Simulation summary

## Ag3PtAu2 (space group C2, no. 5)
EAM (force field) results
cell volume per atom: 16 Å3/atom

## ThAl3 (space group P63/mmc, no. 194)
r2SCAN+SOC results
cell volume per atom: 21 Å3/atom

## CuPt-ordered InGaP2 (space group R3m)
PBEsol results
cell volume per atom: 23 Å3/atom

## Ca2ZrTiO6 (space group I4/m)
MACE-MPA-0 (machine-learned potential) results
cell volume per atom: 13 Å3/atom

## AlBN2 (space group R3m, no. 160)
PBE results
cell volume per atom: 8 Å3/atom

## NiHg2CdPb2 (space group R-3m, no. 166)
MACE-MPA-0 (machine-learned potential) results
cell volume per atom: 26 Å3/atom

## GeCO4 (space group P1, no. 1)
PBEsol results
cell volume per atom: 12 Å3/atom

## CsCl-type RbCl
PET-OMat-S+D3(BJ) (machine-learned potential) results
cell volume per atom: 30 Å3/atom
measured: RbCl (Fm-3m): volume = 35.63 Å³/atom (diffraction)